Computed values

At the r2SCAN level, BaSi3O7 in Ama2 shows a bulk modulus of 51 GPa.

At the r²SCAN+U level, Cr₄HO₆ in R3, rhombohedral shows a volume of 8.9 Å³ per atom.

According to r²SCAN+U, ilmenite TiCdO₃ in R-3, rhombohedral has a bulk modulus of 171 GPa. In experiments on TiCdO3 (phase not stated), the bulk modulus is 214 GPa.

At the r²SCAN+rVV10 level, ZnP₂ in P4₂/ncm, tetragonal shows a volume of 19.3 Å³ per atom. When ZnP2 (P41212) is measured, the volume is 19.99 Å³/atom (diffraction).

According to r2SCAN, the (100) surface plane of Al₂Ba₂S₅ in C2/c, monoclinic has an ionization energy of 5.67 eV.

According to HSE06, ThY₂GeSi₄ in Amm2, orthorhombic has a magnetic moment of 0.00 μB per atom.

At the r2SCAN level, Mo₃Ge₂Si₄ in I4/mmm, tetragonal shows a formation energy of -0.33 eV per atom.

At the r2SCAN level, AlGa₃Cu₁₂ in Im-3m, cubic shows a bulk modulus of 150 GPa.